{"compound": "ordered Ga0.875Al0.125P", "space_group": "P-4m2", "system": "+1.2% biaxial strain parallel to (001)", "method": "MACE-MPA-0 (machine-learned potential)", "energy relative to the unstrained cell [meV/atom]": 2.218, "mean in-plane stress, positive in tension [GPa]": 1.410}
{"compound": "ordered TlCl0.5I0.5", "space_group": "Amm2", "system": "-4.5% [100] uniaxial strain, lateral dimensions fixed", "method": "HSE06", "calculated smallest direct gap [eV]": 2.413}
{"compound": "Fe-Pd-Pt compound FePd2Pt", "space_group": "Fmmm", "system": "ferromagnetic order", "method": "LDA", "net magnetic moment [μB/atom]": 0.97}
{"compound": "Ru-Rh-Al compound RuRhAl2", "space_group": "P4/mmm", "method": "MACE-MPA-0 (machine-learned potential)", "remark": "without LO-TO splitting", "highest zone-center phonon frequency [cm-1]": 358}
{"compound": "BaTeSe", "space_group": "Fmmm", "system": "-0.5% biaxial strain in the (010) plane", "method": "vdW-DF", "volume [Å³/atom]": 38.4}
{"compound": "hexagonal cadmium telluride", "method": "PET-OMAD-S+D3(BJ) (machine-learned potential)", "bulk modulus [GPa]": 45, "experiment": "CdTe (cubic, F-43m): bulk modulus 42.4 GPa (298 K)"}
{"compound": "LuInGa2O6", "space_group": "P-3m1", "system": "-3% biaxial strain in the (0001) plane", "method": "PBEsol", "lattice constant a [Å]": 3.271, "lattice constant c [Å]": 12.19, "density [g/cm³]": 7.718, "mean distance to the nearest neighbour [Å]": 1.978, "shortest distance from Lu to its first shell of neighbours [Å]": 2.171, "longest distance from Lu to its first shell of neighbours [Å]": 2.171}
{"compound": "ordered GaTe0.5Se0.5", "space_group": "P-6m2", "method": "PBE+D3(BJ)", "calculated smallest direct gap [eV]": 0.183, "experiment": "GaTe0.5Se0.5 (alloy, monoclinic, C2/m): band gap 1.8 eV (nanostructure, photoluminescence)"}